Simulation summary

[DFT-PBEsol] Ba2Cu4In3Ga in P-4m2: mean atomic volume = 22.3 Å3/atom
[DFT-PBEsol] Zr3TiSb4 in P-6m2, ordering with P-6m2 symmetry, 0% of pairs unlike: mean atomic volume = 23.3 Å3/atom
[DFT-PBEsol] Li2CaAsP in Fmm2, Fmm2 order (remark: doubtful: it relaxed to a cell whose proportions differ from the given one's by over 8%): mean atomic volume = 17.9 Å3/atom
[DFT-PBEsol] Ga5Al3PSb7 in Pmm2: mean atomic volume = 27.5 Å3/atom
[DFT (LDA)] SiO2 in P6222: mean atomic volume = 13.5 Å3/atom [measured: volume 13.23 Å³/atom (diffraction)]
[SevenNet-0 (machine-learned potential)] SrMgAl3 in I-4m2: mean atomic volume = 23.8 Å3/atom
[DFT-r2SCAN] Hf11Ru in Immm, -1.2% (010) biaxial strain: mean atomic volume = 21.1 Å3/atom
[DFT-r2SCAN] ZrTiGe2O8 in I-4, -1.2% (001) biaxial strain: mean atomic volume = 9.9 Å3/atom
[DFT-r2SCAN] AlCo in Pnma: mean atomic volume = 11.7 Å3/atom
[r2SCAN+SOC] YSiGe in P-6m2, P-6m2 order with 100% unlike pairs: mean atomic volume = 20.4 Å3/atom
[DFT-PBEsol] Zr3Ga4 in Immm, +0.5% (001) biaxial strain: mean atomic volume = 18.4 Å3/atom
[rev-vdW-DF2] InGaCl6 in C2: mean atomic volume = 24.8 Å3/atom